DFT results

formula & space group & system & theory & remark & result & experimental value \\
\hline
MnFe4PdNi2 & Pmmm & - & MACE-MPA-0 (machine-learned potential) & - & atomic volume 12 Å3/atom & - \\
ZnSnSe & P3m1, trigonal & - & PET-MAD-S 1.6 (machine-learned potential) & - & elastic stiffness constant C$_{11}$ 88.13 GPa; elastic stiffness constant C$_{12}$ 33.52 GPa; elastic stiffness constant C$_{13}$ 37.54 GPa; elastic stiffness constant C$_{33}$ 71.16 GPa; elastic stiffness constant C$_{44}$ 4.97 GPa & - \\
Zn6S5Te & C2 & - & PBEsol & - & electron effective mass 0.15 m_0 & - \\
silver hexafluoroantimonate (AgSbF$_{6}$) & Fm$\bar{3}$m, cubic & - & r²SCAN & - & atomic volume 20 Å3/atom & AgSbF6 (Ia-3): volume = 14.93 Å³/atom (diffraction) \\
Ba$_{2}$Al$_{2}$O$_{5}$ & P4/mmm, tetragonal & at p = 20 GPa & r²SCAN & - & electron effective mass 0.66 m_0 & - \\
Ti$_{3}$Ni$_{4}$ & R$\bar{3}$, rhombohedral & at p = 12 GPa & r²SCAN & - & lattice parameter along the a axis 10.94 Å; cell length c 4.920 Å; calculated density 7.397 g/cc; average nearest-neighbor distance ⟨d$_{NN}$⟩ 2.398 Å; min. Ni–1NN distance 2.389 Å; d$_{max}$ from Ni to its first coordination shell 3.014 Å & Ti3Ni4 (R-3) at ambient pressure: a = 11.177, c = 5.058 Å (293 K, diffraction) \\
YbGa$_{2}$Al$_{2}$ & I4/mmm, tetragonal & - & r²SCAN & - & E$_{form}$ -0.5 eV/atom & - \\
TiMnFePt & F$\bar{4}$3m, cubic & - & MACE-MPA-0 (machine-learned potential) & - & atomic volume 14 Å3/atom & - \\
Y$_{2}$Zr$_{2}$Rh$_{3}$ & R$\bar{3}$m, rhombohedral & +1% (0001) biaxial strain & PET-OMat-S (machine-learned potential) & - & atomic volume 22 Å3/atom & - \\
strontium orthovanadate (Sr$_{3}$V$_{2}$O$_{8}$) & R$\bar{3}$m, rhombohedral & ε_[1$\bar{1}$00] = +1.5%, uniaxial & DD-PBE0 & - & calculated smallest direct gap 6.287 eV & unstrained Sr3V2O8 (R-3m): band gap = 3.45 eV (powder, 295 K, UV-visible diffuse reflectance) \\
Re$_{3}$Pt$_{12}$Ni & P4/mmm, tetragonal & - & r²SCAN & - & density of states within about 0.4 eV of the Fermi energy 0.973 states/eV per atom; spin polarization P close to the Fermi level -1.48 %; largest atomic spin magnetic moment 1.885 μ_B & - \\
AlB2-type chromium diboride & - & +1% (0001) biaxial strain & MACE-MPA-0 (machine-learned potential) & - & E$_{strained}$ − E$_{unstrained}$ 3.167 meV atom⁻¹; mean in-plane normal stress in the tension-positive convention 6.709 GPa & - \\
Nb$_{8}$V & I4/mmm, tetragonal & ε_[001] = -1.6%, uniaxial & r²SCAN & - & density of states within about 0.2 eV of the Fermi energy 1.413 states/eV per atom; E$_{strained}$ − E$_{unstrained}$ 2.136 meV atom⁻¹; longitudinal stress in uniaxial tension (+) or compression (−) -2.343 GPa & - \\
rhombohedral chromium(III) selenide & - & (0001) biaxial strain, ε$_{∥}$ = -3%, ε$_{⊥}$ = 0 & r²SCAN & - & magnetization M 1.2 μB/atom & - \\
Cu2ZnSiS4 & Pc & -1.5% biaxial strain in the (001) plane & r²SCAN & - & hole conductivity effective mass (directional harmonic mean) 0.885 m_0; E$_{strained}$ − E$_{unstrained}$ 4.206 meV atom⁻¹; mean in-plane normal stress in the tension-positive convention -2.438 GPa & - \\
Rh$_{7}$Sn & Fm$\bar{3}$m, cubic & - & r²SCAN & doubtful: it includes the strain energy of another functional's geometry & E$_{form}$ -0.1 eV/atom & - \\
La$_{4}$CoBiSb & Amm2, orthorhombic & +3% axial strain along [100] at fixed cross-section & SOGGA11 & - & density of states within about 0.2 eV of the Fermi energy 0.705 states/eV per atom & - \\
Ti$_{3}$MnPt$_{12}$ & Im$\bar{3}$m, cubic & - & MACE-MPA-0 (machine-learned potential) & - & E$_{form}$ -0.8 eV/atom & - \\
La4As2SSe2 & C2/m & +2% uniaxial strain along [010] & CHGNet 0.3.0 (machine-learned potential) & - & atomic volume 30 Å3/atom & - \\
RhCo$_{2}$Ni$_{8}$ & C2/m, monoclinic & (010) biaxial strain, ε$_{∥}$ = -2.4%, ε$_{⊥}$ = 0 & PBEsol & - & magnetization M 0.8 μB/atom & - \\
MoRuCo & Amm2, orthorhombic & +0.5% (001) biaxial strain & MGGAC & - & calculated band gap 0.0 eV & - \\
VSb2S6 & R3 & - & HSE06+D3(BJ) & - & density of states within about 0.2 eV of the Fermi energy 0.291 states/eV per atom & - \\
Ag$_{2}$ZnSiTe$_{4}$ & I$\bar{4}$, tetragonal & - & r²SCAN & - & atomic volume 30 Å3/atom & - \\
MnCo$_{4}$In$_{3}$ & R$\bar{3}$m, rhombohedral & +0.5% (0001) biaxial strain & PET-OMat-S (machine-learned potential) & - & E$_{strained}$ − E$_{unstrained}$ 0.610 meV atom⁻¹; mean in-plane normal stress in the tension-positive convention 1.351 GPa & - \\